First-principles data

skutterudite EuRu4Sb12 / r2SCAN / Sb-site field-gradient asymmetry parameter 0.45 / Sb NQCC (absolute value) 242 MHz / max. NQR freq. (Sb) 70.1 MHz
hexagonal Zr3Cu4P2 (space group P-62m) / r2SCAN / plasma frequency ωp 2.91 eV / root-mean-square Fermi velocity 3.65 ×10⁵ m/s / resistivity–mean free path product (ρλ) 22.2 ×10⁻¹⁶ Ω m² / ωp,min 2.22 eV / maximum Drude plasma frequency 3.94 eV / best-axis ρλ 11.8 ×10⁻¹⁶ Ω m²
monoclinic strontium sulphate (SrSO4) (space group P21/c) / r2SCAN / pressure coefficient of the band gap dE_g/dP 97.6 meV/GPa / computed dE_g/d ln V -6.36 eV / computed direct-gap volume deformation potential aV -6.41 eV / K 65.2 GPa [expt.: SrSO4 (Pnma): bulk modulus = 63 GPa (100 K)]
rhombohedral K3Bi3SnS8 (space group R-3m) / r2SCAN+rVV10 / occupation n_3p per K atom 6.0 / occupied K 3p band centre relative to the VBM -13.09 eV / occupation n_6s per Bi atom 2.0 / occupied Bi 6s band centre relative to the VBM -9.52 eV / occupation n_6p per Bi atom 2.1 / occupation n_5s per Sn atom 1.2
cubic Zr3Co6Ga2 (space group Im-3m) / r2SCAN / E_f -0.33 eV atom⁻¹
RbLaNb2O7 (space group Imma) / HSE06 / computed direct gap Eg^dir 3.47 eV / computed band gap with SOC 3.43 eV
Ge2BrCl3 (space group C2/m) / r2SCAN+rVV10 / EFG tensor eigenvalue Vzz for Br -23.2 ×10²¹ V/m² / Br-site field-gradient asymmetry parameter 0.19 / Br NQCC (absolute value) 173 MHz / max. NQR freq. (Br) 87.2 MHz
monoclinic Mg2Ag3Ga4 (space group C2/m) / r2SCAN (remark: elastically unstable) / elastic stiffness C44 20.8 GPa / elastic stiffness C55 18.1 GPa / elastic stiffness C66 3.9 GPa / elastic stiffness C15 -11.6 GPa / elastic stiffness C25 5.8 GPa / elastic stiffness C35 4.2 GPa
SmTiO3Cl (space group C2/m) / r2SCAN / average Bader charge of Sm 2.21 e / average Bader charge of Ti 2.34 e / average Bader charge of O -1.26 e / average Bader charge of Cl -0.78 e
orthorhombic CsNaZrS3 (space group Cmcm) / r2SCAN+rVV10 / E_hull 37 meV/atom / atomization energy per atom 4.57 eV atom⁻¹ / density ρ 3.34 g/cm3
trigonal AcSc(PO4)2 (space group P-3m1) / r2SCAN shifted to the HSE06 gap / no(589 nm) 1.70 / refractive index nc at 589 nm 1.74
monoclinic Ba6As3S (space group P21/c) / r2SCAN+rVV10 / net magnetization 0.10 μB per atom
monoclinic Cu2SiSe3 (space group Cc) / r2SCAN shifted to the HSE06 gap / n (λ = 589 nm, E at 44° to a) 3.26 / refractive index along the b axis at 589 nm 3.55 / RI at 589 nm (26° from the c axis) 3.64
triclinic CuFeIBr3 (space group P1) / r2SCAN+U+rVV10 / average volume per atom 29.8 Å3/atom
triclinic C12H14N10O (space group P-1) / r2SCAN with spin–orbit coupling / r2SCAN-calculated gap including spin-orbit effects 3.30 eV
MoO3 (space group Pc) / r2SCAN+rVV10 (remark: elastically unstable) / elastic stiffness C11 72.9 GPa / elastic stiffness C12 -6.9 GPa / elastic stiffness C13 50.6 GPa / elastic stiffness C22 118 GPa / elastic stiffness C23 45.3 GPa / elastic stiffness C33 154 GPa
hexagonal Ti3MnPd2Al3 (space group P-62m) / r2SCAN / unscreened free-carrier plasma energy ħω_p 2.26 eV / minimum unscreened ħω_p over polarizations 2.20 eV / lowest plasmon energy ħω_pl 16.20 eV / opaque-surface solar absorptance α_sol 45 % / visible light transmittance of a 10 nm film 18 % / energy width ΔE of the hyperbolic window 0.00 eV
hexagonal Nb3GaC2 (space group P63/mmc) / r2SCAN / average volume per atom 13.3 Å3/atom
orthorhombic C7H7BrSe (space group Pna21) / r2SCAN+rVV10 / occupation n_2p per C atom 3.1 / occupation n_1s per H atom 0.7 / occupied H 1s band centre relative to the VBM -6.34 eV / occupation n_4p per Se atom 4.0 / occupied Se 4p band centre relative to the VBM -2.62 eV / occupation n_4p per Br atom 5.1
SrMoO3(SeO3) (space group P-1) / r2SCAN / average Bader volume per Sr atom 16.6 Å3 / average Bader volume per Mo atom 9.1 Å3 / average Bader volume per Se atom 15.0 Å3 / average Bader volume per O atom 14.8 Å3
CaBiInBr6 (space group P-31c) / r2SCAN+rVV10 / electron effective mass in the ab plane 1.2 m_e / c-axis electron effective mass 1.1 m_e
trigonal La4Pt2I3 (space group P-3m1) / r2SCAN+rVV10 / average Bader charge of La 1.55 e / average Bader charge of Pt -2.00 e / average Bader charge of I -0.73 e
trigonal NaAc3Co2O9 (space group P321) / r2SCAN+U / average volume per atom 12.2 Å3/atom
rhombohedral MgAg12Al6 (space group R-3) / r2SCAN / volume-normalised absorption cross-section of a small spherical particle in water over 400–700 nm 15 μm²/μm³ / volume-normalised absorption cross-section of a small spherical particle in water over 700–1350 nm 3.0 μm²/μm³